Calculated properties

formula, symmetry, system, method, result, experiment
TiGeO4, P-421m, on the lattice of HfGeO4, PBE+U, hole eff. mass (directional harmonic avg.) 1.719 m_0, -
LiCuInS₃, Imm2, -, DFT-PBE, electronic density of states near the Fermi level (within about 0.2 eV) 0.415 states/eV per atom, -
Hf₂Pd, I4/mmm, -, DFT-r2SCAN, minimum optical phonon frequency ω_min at the Γ point (imaginary modes negative) 113.1 cm^-1, -
ordered AgMg₀.₅Hg₀.₅AsS₃, P1, -1.5% uniaxial strain along [100], DFT-PBEsol, average electron effective mass 0.44 m_0, -
NaZn₂, P6/mmm, at 4 GPa, DFT-PBEsol, average volume per atom 16.5 Å3/atom, -
RbHgSe, Cmcm, -, DFT-PBE, electronic density of states near the Fermi level (within about 0.2 eV) 1.162 states/eV per atom, -
CoNiGe₄, R3̄m, -, DFT (LDA), electronic density of states near the Fermi level (within about 0.2 eV) 0.330 states/eV per atom, -
beta-GaS, P63/mmc, +1.5% biaxial strain in the (0001) plane, GW (G₀W₀@PBE), computed electronic band gap 2.23 eV, unstrained GaS (P63/mmc): band gap 2.5 eV
Mg₄As₂O₉, P3̄c1, -1.2% biaxial strain in the (0001) plane, DFT-PBE, E(ε) − E(0) 3.436 meV per atom; average in-plane stress (tensile positive) -4.572 GPa, -
zinc selenide, P4/nmm, -, PBE+D3(BJ), relative energy vs. the sphalerite-type polymorph 166.5 meV per atom, -
ordered Ge₀.₅Sn₀.₅N, R3̄m, at 7.5 GPa, DFT-PBE, average volume per atom 12.6 Å3/atom, -
LaPtSb, P6̄m2, -, PET-MAD-S 1.6 (machine-learned potential), elastic stiffness coefficient c44 32.28 GPa; ν_VRH 0.351; longitudinal sound speed in the polycrystalline material 3.481 km s⁻¹; isotropic aggregate VS 1.669 km s⁻¹; Debye temperature ΘD from the average sound velocity 189.8 K, -
Hg6Si2O7, C2/m, -2% biaxial strain in the (010) plane, DFT-PBEsol, computed electronic band gap 1.57 eV, -
PbZnSe₂, R3̄m, -, DFT-r2SCAN, electronic density of states near the Fermi level (within about 0.2 eV) 0.028 states/eV per atom, -
alpha-hafnium nitride bromide, -, at 4 GPa, optB88-vdW, average volume per atom 19.5 Å3/atom, HfNBr (Pmmn) at ambient pressure: volume 21.12 Å³/atom (diffraction)
ordered Zr₀.₅Ti₀.₅O₂, P4̄m2, at 8 GPa, DFT-PBEsol, average volume per atom 10.0 Å3/atom, -
Ta₂W₃, Fmmm, -, DFT-PBEsol, average volume per atom 16.3 Å3/atom, -
ordered Hf₀.₅Zr₀.₅O₂, P4̄m2, "+2.4% uniaxial strain along [001], other dimensions held", GW (G₀W₀@LDA), computed lowest direct band-gap energy E_dir 6.247 eV, -
ZrTa₂, Fd3̄m, -, revPBE, electronic density of states near the Fermi level (within about 0.2 eV) 2.109 states/eV per atom, -
HfZr2GeO8, P-4m2, at 2.5 GPa, DFT-PBE, average volume per atom 11.1 Å3/atom, -
IrCu₂Al₆, P2/m, at 16 GPa, DFT-PBEsol, computed electronic band gap 0.00 eV, -
ordered Hf₀.₂₅Ti₀.₇₅O₂, Immm, -1% uniaxial strain along [010], GFN1-xTB (tight binding), E(ε) − E(0) 0.814 meV per atom; stress along the uniaxial loading direction (positive for tension) -2.683 GPa, -
Ir₂PtCuAl₈, C222, -, SevenNet-0 (machine-learned potential), enthalpy of formation -0.67 eV per atom, -
Na₂Ti₂Sb₂O, I4/mmm, -, DFT-PBE, electronic density of states near the Fermi level (within about 0.2 eV) 0.547 states/eV per atom; spin polarization near the Fermi level -12.38 %; largest atomic spin magnetic moment 0.148 μB, -